Ga<sub>2</sub>AlP<sub>2</sub>As (P3m1) by HSE06@PBE -> calculated min. direct gap 1.972 eV
Ca<sub>2</sub>FeTaO<sub>6</sub> (I4/m) by DFT-PBE (remark: not the ground state) -> net magnetic moment μ 0.50 μ_B/atom
MgMoO4 (Cmcm) by DFT-PBEsol -> calculated energy gap 3.93 eV; vs experiment: MgMoO4 (C2/m): optical gap = 4.97 eV (the energy at which the edge's Urbach tails converge, from 100 to 500 K, by optical absorption, on a single crystal)
ScGe<sub>2</sub>SbSe<sub>5</sub> (P3m1) by PBE0 -> calculated energy gap 1.61 eV